DFT results

Ni4ErGe (Cmmm) was studied in DFT (r2SCAN), where its volume per atom equals 13.5 Å^3/atom.
Within DFT (r2SCAN), MgAl2SnN4 (Pmn21) is found to have a ΔH_f of -1.04 eV per atom.
A (111)-oriented surface of AgBa2Te4 (P-4m2) was studied in DFT (r2SCAN), where its vacuum work function equals 4.60 eV.
In experiments on Ba2ZnGe2OS6 (P-421m), the volume is 24.96 Å³/atom (diffraction). Within DFT (r2SCAN), Ba2ZnGe2OS6 (P-421m) is found to have a volume per atom of 25.1 Å^3/atom.
Within DFT (r2SCAN), CuNdSrS3 (Pnma) is found to have a minimum swap energy ΔE_swap over pairs of unlike atoms of 0.67 eV.
Within r2SCAN+rVV10, a (110)-oriented surface of Rh3Zr2Hf (Immm) is found to have a vacuum work function of 3.95 eV.
A (101)-oriented surface of RhNb (P4/mmm) was studied in DFT (r2SCAN), where its specific surface energy equals 2.38 J/m^2.
Within RPBE, InZn3Y4 (R-3m) (remark: −1.07 eV on another face) is found to have an energy of nitrogen adsorption with the revised Perdew–Burke–Ernzerhof (RPBE) functional of -1.45 eV.
ordered Mg0.8Cd0.2Te (I-4) was studied in hybrid DFT (HSE06), where its theoretical E_g (direct) equals 2.95 eV and its theoretical band gap including spin-orbit coupling equals 2.66 eV.
Within r2SCAN+D4, GeSb2Se4 (R3m) is found to have an elastic shear modulus of 21 GPa and a modulus of elasticity in tension of 53 GPa.
Within r2SCAN+rVV10, a (010)-oriented surface of BiSn2In (Pmmn) is found to have a vacuum work function of 4.10 eV.
Within DFT (r2SCAN), a (110)-oriented surface of GaPdV6 (Pm-3) is found to have a specific surface energy of 2.53 J/m^2.
Within hybrid DFT (HSE06), Bi2K3I6Br3 (P2_1/c) is found to have a theoretical E_g (direct) of 3.21 eV.
Within DFT (r2SCAN), the neutral point defect Vac_Cd in CdCa2As2 (Cmc2_1) (Cd-rich) is found to have an energy of formation of 2.23 eV.
Within DFT (r2SCAN), a (001)-oriented surface of HgAg4Ge2S7 (Cc) is found to have a specific surface energy of 0.31 J/m^2.
Ba3Sb2O8 (R-3m) was studied in a fit to the RPA's screening (on r2SCAN's bands), where its inverse screening length equals 1.35 Å⁻¹.